| Crystal | Space group | Functional | Result | experiment |
|---|---|---|---|---|
| Ca2 Fe1 Mo1 O6 | P2_1/c, no. 14 | r2SCAN+U | largest atomic moment 3.45 μB; magnetisation 0.00 T; lead of parallel spins over the best other order -8 meV per magnetic atom | ordered moment 4 μB (for Fe, neutron diffraction), saturation moment per atom 0.37 μB (monoclinic double perovskite, ceramic, SQUID magnetometry) |
| O1 Sc1 Y3 | Pm-3m, no. 221 | r2SCAN | largest atomic moment 0.84 μB; magnetisation 0.00 T; size of the spin polarisation at Fermi level 0.00 %; lead of parallel spins over the best other order -62 meV per magnetic atom | - |